DFT results

[GGA-PBEsol] Zn₆Se₅Te (P31m), neutral Zn vacancy defect (VZn) (site 2 of 3), 36-atom cell, from the pure elements: E_form = 2.97 eV
[HSE] Ba₂SbSnP(100) (P2₁/m), 7.4 Å film: mean nearest-neighbour distance = 2.882 angstrom, film thickness t from the outermost nuclear positions = 4.825 angstrom, shortest nearest-neighbor distance = 2.577 angstrom
[WC] Cu2GeS2Se (Imm2): mean density of states in a window of roughly ±0.4 eV centred on EF = 0.111 states/eV per atom
[GGA-PBEsol] Zr₄ZnN₃ (P6₃/mmc), Ni-for-Zn substitution (NiZn), 1 in 6: mean density of states in a window of roughly ±0.4 eV centred on EF = 0.451 states/eV per atom
[WC] Y₆PbGeC₂ (Fm3̄m): volume = 22.3 Å³/atom
[r2SCAN+D4] ordered GaP₀.₁₂₅As₀.₈₇₅ (P2), Al-for-Ga substitution (AlGa) (site 3 of 4), 1 in 16: calculated width of the largest electronic gap close to EF = 1.309 eV, calculated ε(lowest unoccupied) − ε(highest occupied) = 1.309 eV
[r²SCAN] TaIr (Pmma), Pt-for-Ir substitution (PtIr) (site 2 of 2), 1 in 12: substitutional energy = -0.16 eV
[r2SCAN+SOC] ScHfN₂(112̄0) (R3̄m), 9.5 Å film: mean density of states in a window of roughly ±0.2 eV centred on EF = 0.456 states/eV per atom
[HSE] Pb₃Ga₃Ge₂SbO₁₄ (P321): calculated width of the largest electronic gap close to EF = 3.873 eV, calculated ε(lowest unoccupied) − ε(highest occupied) = 3.873 eV
[v2-sregTM] Ca2Pd2Bi (P4/mbm), (100) surface, 7.8 Å film: calculated energy gap = 0.00 eV
[HSE] In₂Ga₄Te₃S₃, Bi-for-Te substitution (BiTe) (next to 3 Ga) in a sheet, 1 in 9 (remark: doubtful: the k-mesh, or the interpolation on it, may be too coarse): E_vac − EF = 5.20 eV
[GGA-PBEsol] ScCuSnS₃ (P2₁/m), Cd-for-Cu substitution (CdCu), 1 in 6: calculated width of the largest electronic gap close to EF = 0.718 eV, calculated ε(lowest unoccupied) − ε(highest occupied) = 0.000 eV
[PET-OMat-S (machine-learned potential)] EuAg4In8 (C2/m), neutral In vacancy (site 2 of 4), 26-atom cell, from the pure elements: E_form = 0.42 eV
[r²SCAN] sodium hexafluorostannate(IV) (P3̄1m), Hg-for-Na substitution (HgNa), 1 in 6 (remark: doubtful): substitutional energy = 5.17 eV
[r2SCAN+D3(BJ)] In3Ga5Te4Se4 (Pm), neutral Se-on-Te antisite (site 4 of 4), 32-atom cell: mean outward displacement of first-shell atoms from the defect site = -0.066 angstrom, largest displacement magnitude among host-lattice atoms = 0.067 angstrom
[EAM (force field)] Pd₈NiPt₃ (P1): volume = 14.5 Å³/atom
[GGA-PBEsol] YRh6Si4 (P-6m2): mean density of states in a window of roughly ±0.4 eV centred on EF = 0.371 states/eV per atom
[PET-OMAD-S (machine-learned potential)] LaRhPdP2 (P4/nmm): bulk modulus = 142 GPa
[r²SCAN] Cd₃STe₂ (P3m1), neutral Cd vacancy defect (VCd) (site 5 of 6), 48-atom cell: mean outward displacement of first-shell atoms from the defect site = -0.228 angstrom, largest displacement magnitude among host-lattice atoms = 0.265 angstrom
[BEEF-vdW] Hf₃CoGa₃ (C2/m): mean density of states in a window of roughly ±0.4 eV centred on EF = 0.688 states/eV per atom
[LDA] FePd₇ (Fm3̄m), Ru-for-Fe substitution (RuFe), 1 in 4 (remark: doubtful): substitutional energy = 1.07 eV
[HSE] ZnMoN₂(112̄0) (P6₃/mmc), 5.8 Å film: electron affinity (EA) = 3.44 eV
[HSE] In₃PAs₂ (Pm): calculated width of the largest electronic gap close to EF = 0.688 eV, calculated ε(lowest unoccupied) − ε(highest occupied) = 0.688 eV [expt.: In3PAs2 (alloy, F-43m): band gap 0.7 eV (0 K, transmission edge and photoluminescence)]
[HSE] Cd8Se3Te5 (Cm), Mn substituting for Cd (site 5 of 5), 1 in 16: substitutional energy = -0.35 eV
[GGA-PBEsol] Ti₂PtCuAl₂ (P6̄m2): frequency of the lowest Γ-point optical mode (negative values denote imaginary frequencies) = 81.19 cm^-1
[HSE] ZnTe (F-43m), Ga substituting for Zn, 6.25% Ga: calculated width of the largest electronic gap close to EF = 1.615 eV, calculated ε(lowest unoccupied) − ε(highest occupied) = 0.000 eV [expt.: undoped ZnTe (F-43m): band gap 2.26 eV]
[HSE] Cs₂TlCl₅(100) (I4mm), 7.7 Å film: calculated smallest valence-to-conduction band gap at the same k-point = 3.833 eV
[GGA-PBEsol] ordered Zn₀.₂₅Cd₀.₇₅SnAs₁.₅Sb₀.₅ (P1): enthalpy of formation = -0.06 eV/atom
[r²SCAN] LiRh4GaO8 (F-43m): calculated width of the largest electronic gap close to EF = 1.222 eV, calculated ε(lowest unoccupied) − ε(highest occupied) = 1.222 eV
[r2SCAN+rVV10] Ti₂Co₃Al (Cmmm): mean density of states in a window of roughly ±0.2 eV centred on EF = 0.326 states/eV per atom, spin polarisation of the electronic states near the Fermi level = 93.34 %, highest spin magnetic moment among all atomic sites = 1.161 μ_B
[rVV10] V₄ZnGeC₂ (P6̄m2), N-for-C substitution (N(C)), 1 in 8 (remark: doubtful: it includes the strain energy of another functional's geometry): substitutional energy = -1.16 eV
[r2SCAN+rVV10] Hf3Ti2C2N3 (R-3m), neutral Ti-on-Hf antisite (next to 6 C), 40-atom cell: mean density of states in a window of roughly ±0.4 eV centred on EF = 0.289 states/eV per atom